DFT results

formula  space group  case  functional  result  lab value
Sn3Si5  Cmm2  -  DFT (PBEsol)  a 8.186 angstrom; lattice parameter b 8.277 angstrom; lattice constant c 5.874 angstrom; mass density 4.144 g/cm³; mean NN distance 2.471 angstrom; minimum first-shell distance around Si 2.407 angstrom  -
L12 AuCu3  Pm-3m  -0.8% biaxial strain in the (001) plane  DFT (PBE)  volume per atom 13.5 Å³/atom  unstrained AuCu3 (Pm-3m): volume 13.08 Å³/atom (diffraction)
MoN  P63/mmc  -  DFT (LDA)  volume per atom 9.7 Å³/atom  MoN (P63mc): volume 10.01 Å³/atom (diffraction)
zinc-blende AlP  F-43m  +0.8% uniaxial strain along [110]  PBEsol+D3  volume per atom 20.5 Å³/atom  -
ordered Zr0.25Ti0.75O2  C222  -  DFT (PBE)  maximum first-shell Ti–neighbour separation r_max 2.086 angstrom  -
NiO  P42/mmc  -  DFT (PBEsol)  C44 42.63 GPa; isotropic Poisson ratio (VRH) 0.377; aggregate compressional wave velocity VP 6.655 km/s; shear sound speed (polycrystalline) 2.958 km/s; Debye temperature from elastic constants 467.6 K  NiO (Fm-3m): longitudinal speed of sound 6.58 km/s (298 K), transverse speed of sound 3.68 km/s (293 K), Debye temperature 579 K (298 K, from elastic constants, sound velocities); NiO (R-3m): Poisson's ratio 0.28 (single crystal, 298 K, Voigt-Reuss-Hill average of measured pseudocubic elastic constants)
orthorhombic BaTiO3  -  -  DFT (r2SCAN)  volume per atom 13.1 Å³/atom  volume 12.87 Å³/atom (diffraction)
ideal beta-cristobalite GeO2  -  -  HSE06@PBE  theoretical electronic band gap 4.75 eV  GeO2 (rutile, P42/mnm): band gap 4.68 eV